First-principles data

V5Mo (C2/m) | r2SCAN | atomic volume 14 Å³/atom
Co5Al (Cmmm) | r2SCAN | atomic volume 11 Å³/atom
Ti4Mn2Ga3C3 (C2/c) | r2SCAN | atomic volume 13 Å³/atom
SrPd2Sb (Pnma) | r2SCAN | atomic volume 23 Å³/atom
Ir2InB2 (Fddd) | r2SCAN | atomic volume 14 Å³/atom
Au8ZnSn2 (C2/m) | r2SCAN | atomic volume 19 Å³/atom
RhInBi (F-43m) | r2SCAN | atomic volume 23 Å³/atom
Sc3SeBr4Cl3 (P3m1) | r2SCAN+rVV10 | atomic volume 27 Å³/atom
LiCdMoF6 (P-31c) | r2SCAN+U | atomic volume 13 Å³/atom
Ni2RhPtGe2 (P4mm) | r2SCAN | atomic volume 13 Å³/atom
PtAlGe (F-43m) | r2SCAN | atomic volume 17 Å³/atom
Ti2CuAu2 (C2/m) | r2SCAN | atomic volume 16 Å³/atom
Co2P2O7 (C2/c) | r2SCAN+U | atomic volume 11 Å³/atom [measured: Co2P2O7 (P21/c): volume 10.99 Å³/atom (173 K, diffraction)]
MnCo (Cm) | r2SCAN | atomic volume 12 Å³/atom
Y3BBi (Pm-3m) | r2SCAN+rVV10 | atomic volume 25 Å³/atom
TlBiMnBr6 (P-31c) | r2SCAN+U+rVV10 | atomic volume 34 Å³/atom